Calculated properties

Q: What does r2SCAN+rVV10 give for WCI2 in Imm2?
A: The calculated band gap is 0.00 eV.

Q: What does r2SCAN+rVV10 give for SrCaAg2P2 in No. 164?
A: The calculated band gap is 0.50 eV.

Q: What does DFT-HSE06 give for As2P2S4 in No. 15?
A: The calculated band gap is 2.80 eV.

Task: estimate the DFT-HSE06 result for Al(SeH)Se in Pma2.
Answer: calculated band gap 3.95 eV

Q: What does DFT-HSE06 give for NdTiNbO6 in No. 33 (remark: 4f levels left out)?
A: The calculated band gap is 4.57 eV.

Task: estimate the evGW0 result for Ge2Sb2Se3S2 in No. 164.
Answer: calculated band gap 0.89 eV

Q: What does DFT-HSE06 give for LiSb3O4Br2 in P1?
A: The calculated band gap is 3.34 eV.

Q: What does DFT-HSE06 give for Cs2AgGaF6 in No. 186?
A: The calculated band gap is 4.93 eV.

Q: What does DFT-HSE06 give for Cs2PbSnBr6 in No. 225?
A: The calculated band gap is 1.39 eV.

Task: estimate the DFT-r2SCAN result for K3TaSe4 in No. 217.
Answer: calculated band gap 2.34 eV

Task: estimate the DFT-HSE06 result for IrBrCl2 in C2/m.
Answer: calculated band gap 2.96 eV

Q: What does DFT (LDA) give for Pd2TeSe6 in R-3?
A: The calculated band gap is 0.00 eV.

Q: What does DFT-HSE06 give for L-Mg2NF?
A: The calculated band gap is 3.63 eV.

Q: What does DFT-HSE06 give for Ba2SrNbO5(OH) in No. 8?
A: The calculated band gap is 4.96 eV.

Q: What does DD-r2SCANH with spin-orbit coupling give for K3PdH3 in P4/mbm?
A: The calculated band gap is 3.55 eV.

Task: estimate the DD-r2SCANH with spin-orbit coupling result for CdInCl3 in R3m.
Answer: calculated band gap 3.66 eV

Task: estimate the DD-r2SCANH with spin-orbit coupling result for hexagonal YAlO3.
Answer: calculated band gap 6.79 eV

In the lab, GaS (P63/mmc) shows a band gap of 2.58 eV (2H beta layered hexagonal, 300 K, optical absorption).
Task: estimate the DFT-HSE06 result for beta-GaS in No. 194.
Answer: calculated band gap 2.56 eV

Q: What does DFT-HSE06 give for Li3Ge4Cl11 in P-1?
A: The calculated band gap is 3.55 eV.

Q: What does DFT-HSE06 give for LiIn3Br6 in No. 225?
A: The calculated band gap is 2.75 eV.

Experimentally, Ga2Te3 (sphalerite, F-43m) has a band gap of 1.35 eV (298 K).
Task: estimate the r2SCAN+rVV10 result for Ga2Te3 in No. 9.
Answer: calculated band gap 0.94 eV

Task: estimate the DFT-HSE06 result for Li3MgZn2N3 in No. 44.
Answer: calculated band gap 2.45 eV

Task: estimate the DFT-HSE06 result for HfI2 in No. 11.
Answer: calculated band gap 0.84 eV

Q: What does DFT-HSE06 give for KSbBr2Cl2 in P2/c?
A: The calculated band gap is 3.65 eV.